DFT results

delafossite RhPdO2 (10-10), film thickness 4.4 Å / GGA-PBEsol / workfunction 5.7 eV
Al2MnWO8 (Cmmm) / PET-OMat-S (machine-learned potential) / bulk elastic modulus 192 GPa
Ga2TeSe (P63mc), under +0.8% of biaxial strain in the (0001) plane / rVV10 / calculated largest energy gap near the Fermi level 0.249 eV / calculated energy gap between occupied and unoccupied states 0.249 eV [experiment: GaTe0.5Se0.5 (alloy, monoclinic, C2/m): band gap = 1.8 eV (nanostructure, photoluminescence)]
Mg4ZnSn3 (110) (P4/mmm), film thickness 4.5 Å / HISS / workfunction 3.9 eV